First-principles data

HfPt2Si2 (I4/mmm) | DFT (PBEsol) | V/N 15.7 Å3/atom
rock-salt AgCl (Fm-3m) | GFN1-xTB (tight binding) | V/N 21.7 Å3/atom [experiment: volume 21.33 Å³/atom (diffraction)]
Ni2 P2 Zr1 (I4/mmm), under biaxial strain of +0.5% in the (100) plane | MS-B86bl | V/N 13.0 Å3/atom
Sc6AlSn (P4/mmm) | optB88-vdW | V/N 21.8 Å3/atom
Ba2 Bi2 O2 S1 Te2 (C2/m) | HSE12s | V/N 28.4 Å3/atom
C4 Nb2 Ta1 V1 (P3m1) | BEEF-vdW | V/N 12.4 Å3/atom
Ba1 In2 (Imma), under biaxial strain of +0.75% in the (001) plane | HSE06 hybrid DFT | V/N 32.9 Å3/atom
Al1 Cu2 (P2₁/m) | DFT (PBEsol) | V/N 12.4 Å3/atom
Pd5 Ru1 (P6̄2m), -1.5% [112̄0] uniaxial strain | r2SCAN meta-GGA | V/N 14.6 Å3/atom
TiNBr (R-3m), -1% uniaxial strain along [11-20] | vdW-DF-cx | V/N 16.0 Å3/atom [experiment: unstrained TiNBr (Pmmn): volume 18.26 Å³/atom (diffraction)]
Rh1 Sn2 (I4/mcm), under biaxial strain of -1% in the (001) plane | r2SCAN meta-GGA | V/N 19.5 Å3/atom [experiment: unstrained Rh1 Sn2 (I4/mcm): volume 19.37 Å³/atom (diffraction)]
Ag8In3Sn (Imm2) | r2SCAN meta-GGA | V/N 19.2 Å3/atom
Ir5 Ni1 (P4/mmm) | r²SCAN+rVV10 | V/N 13.5 Å3/atom
Al1 Pt1 Ti1 (P6₃/mmc) | PET-MAD-S 1.6 (machine-learned potential) | V/N 15.2 Å3/atom
AgGa2AsSe2 (I-4m2) | vdW-DF-C09 | V/N 24.6 Å3/atom
Ge1 La2 Ni3 (P6̄m2) | MS0 | V/N 19.6 Å3/atom
TiW (P21/m) | DFT-LDA | V/N 15.3 Å3/atom
SrMg6Y (P4/mmm) | HSE06 hybrid DFT | V/N 27.9 Å3/atom
Ir2 Sc1 Ta1 (Pm) | SG4 | V/N 16.1 Å3/atom
H6 Lu1 Rh1 (R3̄m) | DFT (PBEsol) | V/N 7.6 Å3/atom
CaLu2SnO6 (R3) | SevenNet-0 (machine-learned potential) | V/N 13.7 Å3/atom
Au1 In1 Pd2 (P4/mmm) | DFT (PBEsol) | V/N 16.2 Å3/atom
Bi1 I1 Zn1 (Cmcm) | r²SCAN+rVV10 | V/N 35.6 Å3/atom
Al2 C3 (C2/m) | DFT (PBEsol) (remark: doubtful: it relaxed to a cell whose proportions differ from the given one's by over 8%) | V/N 9.2 Å3/atom